First-principles data

MnCaTe₂ (C2/m, no. 12) by HSE03 => magnetic moment per atom 0.00 Bohr magnetons per atom
VSe₂ (P-3m1, no. 164) by GGA-PBE => magnetic moment per atom 0.00 Bohr magnetons per atom
IrCaO₃ (Cmcm, no. 63), (001) in-plane biaxial strain of +1%, no out-of-plane cell relaxation by GGA-PBE => magnetic moment per atom 0.16 Bohr magnetons per atom [expt.: unstrained IrCaO3 (Cmcm): saturation moment per atom = 0.008 μB (polycrystal, 5 K, SQUID magnetometry)]
SnCo₂MgO₆ (Amm2, no. 38) by r²SCAN => magnetic moment per atom 0.00 Bohr magnetons per atom
Ni₂CoFe (R-3m, no. 166), (0001) biaxial strain, ε = -0.5% by r²SCAN => magnetic moment per atom 1.48 Bohr magnetons per atom
ScBi2FeO6 (R3), +2.4% biaxial strain in the (0001) plane, other dimensions held by GGA-PBEsol => magnetic moment per atom 0.50 Bohr magnetons per atom
CoCdPO₅ (C2, no. 5) by r²SCAN => magnetic moment per atom 0.17 Bohr magnetons per atom
TaVSe₄ (P-6m2, no. 187), (0001) biaxial strain, ε = -0.8% by r²SCAN => magnetic moment per atom 0.15 Bohr magnetons per atom